DFT results

orthorhombic ordered In₀.₂₅Ga₀.₇₅N [Amm2, no. 38], under biaxial strain of -1% in the (001) plane by PET-OMAD-S (machine-learned potential) → volume per atom 12.3 Å³ per atom
orthorhombic ScHfRu₂ [Immm, no. 71] by vdW-DF2 → volume per atom 17.8 Å³ per atom
monoclinic Nb₃WS₈ [C2/m, no. 12] by r2SCAN+D3(BJ) → volume per atom 18.8 Å³ per atom
orthorhombic ordered Sr₀.₂₅Ca₀.₇₅S [Cmmm, no. 65] by DFT (PBEsol) → volume per atom 23.4 Å³ per atom
MgRhNiIn [F-43m] by rVV10 → volume per atom 15.8 Å³ per atom
CO2 [Pa-3], at 2 GPa by HSE06+D3 → volume per atom 13.0 Å³ per atom; vs expt.: CO2 (Pa-3) at ambient pressure: volume = 14.82 Å³/atom (150 K, diffraction)
tetragonal Al₃PSb₂ [I4̄m2, no. 119] by PET-OMAD-S+D3(BJ) (machine-learned potential) → volume per atom 25.1 Å³ per atom
monoclinic Ta₂AlGaB₂ [Pm, no. 6] by MACE-MPA-0 (machine-learned potential) → volume per atom 12.6 Å³ per atom